Computed values

Formula; Symmetry; expt.; Theory; Mean atomic volume [Å³ per atom]
tetragonal BFe5Si2; I4/mcm; -; r2SCAN meta-GGA; 10
monoclinic AgInSe3Zn; Cm; -; HSE06 hybrid DFT; 26
AlSb; F-43m; volume 28.86 Å³/atom (diffraction); HSEsol; 29
orthorhombic NbO4Sb; Pbcn; NbO4Sb (Pna21): volume 13.47 Å³/atom (diffraction); r2SCAN+rVV10; 14
lithium niobite (LiNbO2); -; volume 9.66 Å³/atom (diffraction); r2SCANh; 9
tetragonal CdMgTe4Zn2; I-4; -; r2SCAN meta-GGA; 31
tetragonal La2CoO4; I4/mmm; La2CoO4 (Cmce): volume 13.50 Å³/atom (diffraction); r2SCAN meta-GGA; 14
orthorhombic CrFeP; Pnma; volume 11.55 Å³/atom (diffraction); r2SCAN meta-GGA; 11
urea (CH4ON2); -; volume 9.11 Å³/atom (293 K, diffraction); r2SCAN+rVV10; 9
tetragonal Fe5Ni4; I4/mmm; -; r2SCAN meta-GGA; 11
orthorhombic Ba3N4W; Pbca; -; HSE06 hybrid DFT; 22
HfZn; Pm-3m; -; r2SCAN meta-GGA; 18
monoclinic Ca4Nb25O40; P2/m; -; r2SCAN meta-GGA; 13
hexagonal Al9FeMg3Si5; P-62m; volume 16.80 Å³/atom (diffraction); r2SCAN meta-GGA; 16
tetragonal O12RaSr3Ti4; P4/mmm; -; r2SCANh; 12
rhombohedral B4Cr3GdO12; R32; -; r2SCAN meta-GGA; 10
zabuyelite (Li2CO3); C2/c; volume 9.73 Å³/atom (diffraction); HSE06 hybrid DFT; 10
hexagonal HfPt6Ta; P63/mmc; -; r2SCAN meta-GGA; 16
Fe6Ga5; C2/m; -; r2SCAN meta-GGA; 13
orthorhombic ErNO4; Aem2; -; r2SCAN meta-GGA; 12
orthorhombic Bi2K4Zn; C2221; volume 40.82 Å³/atom (293 K, diffraction); r2SCAN+rVV10; 40
monoclinic AgO2Pt; P2/m; -; HSE06 hybrid DFT; 14
orthorhombic AlCNSi; Pmn21; -; HSE06 hybrid DFT; 10
cubic InTcZr2; Fm-3m; -; r2SCAN meta-GGA; 20